We ran MACE-MPA-0 (machine-learned potential) on ordered Ta0.5Nb0.5P [P-6m2] and found that its c44 is 142.6 GPa, its isotropic Poisson ratio (VRH) is 0.254, its polycrystalline longitudinal sound velocity is 6.080 km/s, its polycrystalline shear wave velocity is 3.490 km/s and its Θ_D (elastic) is 463.1 K.
In experiments on GeTe (R3m), the Poisson's ratio is 0.27 (resonant ultrasound spectroscopy at room temperature), the longitudinal speed of sound is 3.384 km/s (rhombohedral, ceramic, 300 K, ultrasonic flaw detector), the transverse speed of sound is 1.8 km/s (polycrystal, resonant ultrasound spectroscopy) and the Debye temperature is 166 K (calorimetric, from liquid-helium-range heat capacity). We ran PET-OMAD-S (machine-learned potential) on alpha-germanium telluride [R3m] and found that its c44 is 41.30 GPa, its isotropic Poisson ratio (VRH) is 0.220, its polycrystalline longitudinal sound velocity is 3.472 km/s, its polycrystalline shear wave velocity is 2.079 km/s and its Θ_D (elastic) is 230.9 K.
We ran EAM (force field) on TiCuAl [I4mm] (remark: doubtful: it relaxed to a cell whose proportions differ from the given one's by over 8%) and found that its c44 is 53.97 GPa, its isotropic Poisson ratio (VRH) is 0.315, its polycrystalline longitudinal sound velocity is 5.026 km/s, its polycrystalline shear wave velocity is 2.612 km/s and its Θ_D (elastic) is 348.6 K.
When NiAs-type lanthanum monoiodide is calculated with MACE-MPA-0 (machine-learned potential), the c44 is 38.66 GPa, the isotropic Poisson ratio (VRH) is 0.245, the polycrystalline longitudinal sound velocity is 3.661 km/s, the polycrystalline shear wave velocity is 2.126 km/s and the Θ_D (elastic) is 218.1 K.
When Al2GaP2As [I-4m2] is calculated with GFN1-xTB (tight binding), the c44 is 45.90 GPa, the isotropic Poisson ratio (VRH) is 0.281, the empirical Vickers hardness estimate is 5.306 GPa, the polycrystalline longitudinal sound velocity is 5.901 km/s, the polycrystalline shear wave velocity is 3.259 km/s and the Θ_D (elastic) is 387.1 K.
When Heusler ScNi2Al is calculated with GGA-PBEsol, the c44 is 78.88 GPa, the isotropic Poisson ratio (VRH) is 0.308, the polycrystalline longitudinal sound velocity is 6.245 km/s, the polycrystalline shear wave velocity is 3.290 km/s and the Θ_D (elastic) is 461.1 K.
When ordered Sc0.5Ga0.5YN2 [R-3m] is calculated with PET-OMAD-S+D3(BJ) (machine-learned potential), the c44 is 83.29 GPa, the isotropic Poisson ratio (VRH) is 0.302, the polycrystalline longitudinal sound velocity is 7.069 km/s, the polycrystalline shear wave velocity is 3.764 km/s and the Θ_D (elastic) is 547.7 K.
Experiment gives YS (Fm-3m) at ambient pressure a C44 of 30 GPa, a Poisson's ratio of 0.284 (single crystal, isotropic average of ultrasonic single-crystal elastic constants), a transverse speed of sound of 3.181 km/s (single crystal, isotropic average of ultrasonic single-crystal elastic constants) and a Debye temperature of 370 K (from elastic constants, calculated from measured sound velocities, sound velocity). Experiment gives YS (NaCl type, Fm-3m) at ambient pressure a longitudinal speed of sound of 5794 m/s, or 5.794 km/s (polycrystal). When rock-salt YS [Fm-3m] (at 1.5 GPa) is calculated with LDA, the c44 is 26.63 GPa, the isotropic Poisson ratio (VRH) is 0.299, the polycrystalline longitudinal sound velocity is 6.100 km/s, the polycrystalline shear wave velocity is 3.266 km/s and the Θ_D (elastic) is 402.7 K.
When InAl2N2Sb [I-4m2] is calculated with PET-OMAD-S (machine-learned potential), the c44 is 43.81 GPa, the isotropic Poisson ratio (VRH) is 0.366, the polycrystalline longitudinal sound velocity is 5.288 km/s, the polycrystalline shear wave velocity is 2.431 km/s and the Θ_D (elastic) is 317.5 K.
When LiNbO3 (R3c) is measured, the Poisson's ratio is 0.25, the longitudinal speed of sound is 6.57 km/s (acoustic velocity for backward Brillouin scattering), the transverse speed of sound is 3600 m/s (single crystal, quasi-shear wave, about 5 deg from Z axis in Y-Z plane) and the Debye temperature is 583 K (4 to 10 K, calorimetric, niobium-rich crystal, heat capacity). When ilmenite-type lithium niobate [R-3] is calculated with GGA-PBEsol, the c44 is 21.68 GPa, the isotropic Poisson ratio (VRH) is 0.304, the polycrystalline longitudinal sound velocity is 5.644 km/s, the polycrystalline shear wave velocity is 2.994 km/s and the Θ_D (elastic) is 447.6 K.
When HfNi2Sn (Fm-3m) is measured, the Debye temperature is 280 K (calorimetric, low-temperature specific heat). When full-Heusler HfNi2Sn [Fm-3m] is calculated with GGA-PBEsol, the c44 is 83.24 GPa, the isotropic Poisson ratio (VRH) is 0.355, the polycrystalline longitudinal sound velocity is 4.607 km/s, the polycrystalline shear wave velocity is 2.183 km/s and the Θ_D (elastic) is 297.6 K.
We ran GGA-PBEsol on LiCu2Si [Fm-3m] and found that its c44 is 106.2 GPa, its isotropic Poisson ratio (VRH) is 0.277, its polycrystalline longitudinal sound velocity is 5.851 km/s, its polycrystalline shear wave velocity is 3.250 km/s and its Θ_D (elastic) is 477.6 K.
We ran PET-OMAD-S (machine-learned potential) on ScYGaN3 [P3m1] and found that its c44 is 71.75 GPa, its isotropic Poisson ratio (VRH) is 0.328, its polycrystalline longitudinal sound velocity is 6.946 km/s, its polycrystalline shear wave velocity is 3.512 km/s and its Θ_D (elastic) is 518.2 K.
We ran PET-OMat-S (machine-learned potential) on calcium cyanamide [R-3m] and found that its c44 is 10.82 GPa and its isotropic Poisson ratio (VRH) is 0.348.
We ran PET-OMAD-S (machine-learned potential) on chalcopyrite cadmium silicon arsenide and found that its c44 is 40.76 GPa, its isotropic Poisson ratio (VRH) is 0.293, its polycrystalline longitudinal sound velocity is 4.587 km/s, its polycrystalline shear wave velocity is 2.481 km/s and its Θ_D (elastic) is 286.8 K.
In experiments on NbB2 (P6/mmm), the Debye temperature is 606 K (calorimetric, low temperature, acoustic modes only convention, low-temperature heat capacity). When AlB2-type niobium diboride is calculated with GGA-PBEsol, the c44 is 240.8 GPa, the largest normal-mode wavenumber at the simulation cell's Brillouin-zone center is 812.2 1/cm, the isotropic Poisson ratio (VRH) is 0.202, the polycrystalline longitudinal sound velocity is 9.303 km/s, the polycrystalline shear wave velocity is 5.685 km/s and the Θ_D (elastic) is 895.4 K.
We ran r²SCAN on Mo3Ni [Pm-3m] and found that its c44 is 139.1 GPa, its isotropic Poisson ratio (VRH) is 0.362, its polycrystalline longitudinal sound velocity is 5.964 km/s, its polycrystalline shear wave velocity is 2.775 km/s and its Θ_D (elastic) is 383.4 K.
We ran GGA-PBEsol on LiPdGa2 [Fm-3m] and found that its c44 is 70.95 GPa and its isotropic Poisson ratio (VRH) is 0.349.
Experiment gives Al2Cu (I4/mcm) at ambient pressure a Poisson's ratio of 0.34 and a Debye temperature of 402 K (single crystal, from elastic constants, pulse-echo-overlap elastic constants at 4.2 K). When θ-Al2Cu [I4/mcm] (at 3 GPa) is calculated with PET-OMAD-S (machine-learned potential), the c44 is 33.14 GPa, the isotropic Poisson ratio (VRH) is 0.348, the polycrystalline longitudinal sound velocity is 6.026 km/s, the polycrystalline shear wave velocity is 2.906 km/s and the Θ_D (elastic) is 403.0 K.
In experiments on InN (P63mc), the C44 is 55 GPa (film, grazing-incidence inelastic x-ray scattering). In experiments on InN (P63mc) at ambient pressure, the Debye temperature is 660 K (298 K). When wurtzite InN [P63mc] (at 5 GPa) is calculated with GGA-PBEsol, the c44 is 46.36 GPa, the isotropic Poisson ratio (VRH) is 0.353, the polycrystalline longitudinal sound velocity is 5.629 km/s, the polycrystalline shear wave velocity is 2.686 km/s and the Θ_D (elastic) is 365.7 K.
We ran PET-OMAD-S (machine-learned potential) on Ti2WAl5 [P4/mmm] and found that its c44 is 90.02 GPa and its isotropic Poisson ratio (VRH) is 0.268.
When K2MgI4 [I4/mmm] is calculated with optB88-vdW, the c44 is -1.96 GPa.
We ran GGA-PBEsol on rock-salt BaTe [Fm-3m] and found that its c44 is 11.03 GPa, its isotropic Poisson ratio (VRH) is 0.266, its polycrystalline longitudinal sound velocity is 3.270 km/s, its polycrystalline shear wave velocity is 1.846 km/s and its Θ_D (elastic) is 175.9 K.
When zinc-blende BeSe [F-43m] is calculated with GGA-PBE, the c44 is 65.89 GPa, the isotropic Poisson ratio (VRH) is 0.214, the polycrystalline longitudinal sound velocity is 5.907 km/s, the polycrystalline shear wave velocity is 3.562 km/s and the Θ_D (elastic) is 452.9 K.
When VRuSi [F-43m] is calculated with GGA-PBEsol, the c44 is 46.78 GPa, the isotropic Poisson ratio (VRH) is 0.409, the polycrystalline longitudinal sound velocity is 6.162 km/s, the polycrystalline shear wave velocity is 2.418 km/s and the Θ_D (elastic) is 330.1 K.
When ordered Sc0.5In0.5N [R-3m] is calculated with MACE-MPA-0 (machine-learned potential), the c44 is 77.31 GPa, the isotropic Poisson ratio (VRH) is 0.252, the polycrystalline longitudinal sound velocity is 6.650 km/s, the polycrystalline shear wave velocity is 3.828 km/s and the Θ_D (elastic) is 550.2 K.
We ran PET-MAD-S 1.6 (machine-learned potential) on Ti2MoCN2 [I4/mmm] and found that its c44 is 65.16 GPa, its isotropic Poisson ratio (VRH) is 0.312, its polycrystalline longitudinal sound velocity is 8.122 km/s, its polycrystalline shear wave velocity is 4.249 km/s and its Θ_D (elastic) is 660.8 K.
When fluorite-type niobium dihydride is calculated with LDA, the c44 is 89.90 GPa, the isotropic Poisson ratio (VRH) is 0.318, the polycrystalline longitudinal sound velocity is 6.686 km/s, the polycrystalline shear wave velocity is 3.452 km/s and the Θ_D (elastic) is 586.3 K.
We ran PET-OMAD-S (machine-learned potential) on KLiTe [P4/nmm] and found that its c44 is 11.13 GPa, its isotropic Poisson ratio (VRH) is 0.243, its polycrystalline longitudinal sound velocity is 3.284 km/s, its polycrystalline shear wave velocity is 1.914 km/s and its Θ_D (elastic) is 205.7 K.
As measured, NaI (Fm-3m) has a C44 of 7.37 GPa (single crystal, 293 K, ultrasonic), a Poisson's ratio of 0.274 (298.15 K), a longitudinal speed of sound of 2.731 km/s (NaCl structure, polycrystal, derived from elastic constants and density, VRH average), a transverse speed of sound of 1.518 km/s (NaCl structure, polycrystal, derived from elastic constants and density, VRH average) and a Debye temperature of 164 K (cubic, single crystal). When rock salt sodium iodide is calculated with GGA-PBE, the c44 is 6.99 GPa, the isotropic Poisson ratio (VRH) is 0.267, the polycrystalline longitudinal sound velocity is 2.715 km/s, the polycrystalline shear wave velocity is 1.530 km/s and the Θ_D (elastic) is 155.1 K.
When ordered Ge0.5Si0.5O2 [I-4] is calculated with PET-OMAD-S (machine-learned potential), the c44 is 32.38 GPa, the isotropic Poisson ratio (VRH) is 0.113, the polycrystalline longitudinal sound velocity is 4.615 km/s, the polycrystalline shear wave velocity is 3.047 km/s and the Θ_D (elastic) is 398.5 K.
We ran GGA-PBEsol on AuAg2Pd [P-6m2] and found that its c44 is 36.18 GPa, its ħω_p (directional average) is 7.181 eV, its Drude plasma frequency for light polarized in the basal plane is 7.500 eV, its Drude ħω_p (c-axis component) is 6.495 eV, its ⟨ρλ⟩ (orientational average) is 9.626 10⁻¹⁶ Ω m² and its resistivity–mean free path product in the basal plane is 8.493 10⁻¹⁶ Ω m².